TlAgO2 (R-3m, no. 166), temperature: 300; Boltzmann equation in the hybrid HSE06; direction-averaged lattice thermal conductivity κ_lat at 300 K from the HSE06 phonon BTE: 8.22 W/m·K; lattice thermal conductivity along the least conductive direction at 300 K (BTE, HSE06): 6.52 W/m·K; ratio of κL along the most conductive direction to that along the least conductive at 300 K (Boltzmann transport, HSE06): 1.78; mean ratio of phonon linewidth to phonon frequency at 300 K from the Boltzmann equation with HSE06 force constants: 2.83 %; relative weight of the Wigner coherence term in κ_lat at 300 K (BTE with the HSE06 hybrid functional): 1.80 %
cristobalite-type boron arsenate, temperature: 300; Boltzmann equation in the hybrid HSE06; direction-averaged lattice thermal conductivity κ_lat at 300 K from the HSE06 phonon BTE: 40.28 W/m·K; lattice thermal conductivity along the least conductive direction at 300 K (BTE, HSE06): 33.91 W/m·K; ratio of κL along the most conductive direction to that along the least conductive at 300 K (Boltzmann transport, HSE06): 1.28; mean ratio of phonon linewidth to phonon frequency at 300 K from the Boltzmann equation with HSE06 force constants: 0.78 %; relative weight of the Wigner coherence term in κ_lat at 300 K (BTE with the HSE06 hybrid functional): 0.29 %
chalcopyrite silver indium ditelluride, temperature: 300; Boltzmann equation in the hybrid HSE06; direction-averaged lattice thermal conductivity κ_lat at 300 K from the HSE06 phonon BTE: 2.36 W/m·K; lattice thermal conductivity along the least conductive direction at 300 K (BTE, HSE06): 2.35 W/m·K; ratio of κL along the most conductive direction to that along the least conductive at 300 K (Boltzmann transport, HSE06): 1.01; mean ratio of phonon linewidth to phonon frequency at 300 K from the Boltzmann equation with HSE06 force constants: 4.15 %; vs lab value: thermal conductivity = 1.57 W/(m K) (polycrystal, 295 K, less the electrons' part, laser flash)
Cu3VSe4 (P-43m), temperature: 300; Boltzmann equation in the hybrid HSE06; direction-averaged lattice thermal conductivity κ_lat at 300 K from the HSE06 phonon BTE: 5.40 W/m·K; lattice thermal conductivity along the least conductive direction at 300 K (BTE, HSE06): 5.40 W/m·K; ratio of κL along the most conductive direction to that along the least conductive at 300 K (Boltzmann transport, HSE06): 1.00; mean ratio of phonon linewidth to phonon frequency at 300 K from the Boltzmann equation with HSE06 force constants: 1.77 %; relative weight of the Wigner coherence term in κ_lat at 300 K (BTE with the HSE06 hybrid functional): 1.33 %; vs lab value: thermal conductivity = 4.27 W/(m K) (295 K, laser flash)
ordered Mg0.5Zn0.5O (P3m1, no. 156), temperature: 300; Boltzmann equation in the hybrid HSE06; direction-averaged lattice thermal conductivity κ_lat at 300 K from the HSE06 phonon BTE: 49.52 W/m·K; lattice thermal conductivity along the least conductive direction at 300 K (BTE, HSE06): 38.19 W/m·K; ratio of κL along the most conductive direction to that along the least conductive at 300 K (Boltzmann transport, HSE06): 1.45; mean ratio of phonon linewidth to phonon frequency at 300 K from the Boltzmann equation with HSE06 force constants: 0.83 %; relative weight of the Wigner coherence term in κ_lat at 300 K (BTE with the HSE06 hybrid functional): 0.22 %
Ga2GeO5 (Pnnm, no. 58), temperature: 300; Boltzmann equation in the hybrid HSE06; direction-averaged lattice thermal conductivity κ_lat at 300 K from the HSE06 phonon BTE: 4.30 W/m·K; lattice thermal conductivity along the least conductive direction at 300 K (BTE, HSE06): 3.08 W/m·K; ratio of κL along the most conductive direction to that along the least conductive at 300 K (Boltzmann transport, HSE06): 1.72; mean ratio of phonon linewidth to phonon frequency at 300 K from the Boltzmann equation with HSE06 force constants: 2.99 %; relative weight of the Wigner coherence term in κ_lat at 300 K (BTE with the HSE06 hybrid functional): 13.38 %
ZnAlSbTe (R3m, no. 160), temperature: 300; Boltzmann equation in the hybrid HSE06; direction-averaged lattice thermal conductivity κ_lat at 300 K from the HSE06 phonon BTE: 15.43 W/m·K; lattice thermal conductivity along the least conductive direction at 300 K (BTE, HSE06): 14.28 W/m·K; ratio of κL along the most conductive direction to that along the least conductive at 300 K (Boltzmann transport, HSE06): 1.12; mean ratio of phonon linewidth to phonon frequency at 300 K from the Boltzmann equation with HSE06 force constants: 0.63 %
CrO2 (Pnma), temperature: 300; Boltzmann equation in the hybrid HSE06 (remark: without scattering by spins); direction-averaged lattice thermal conductivity κ_lat at 300 K from the HSE06 phonon BTE: 24.47 W/m·K; lattice thermal conductivity along the least conductive direction at 300 K (BTE, HSE06): 15.04 W/m·K; ratio of κL along the most conductive direction to that along the least conductive at 300 K (Boltzmann transport, HSE06): 2.69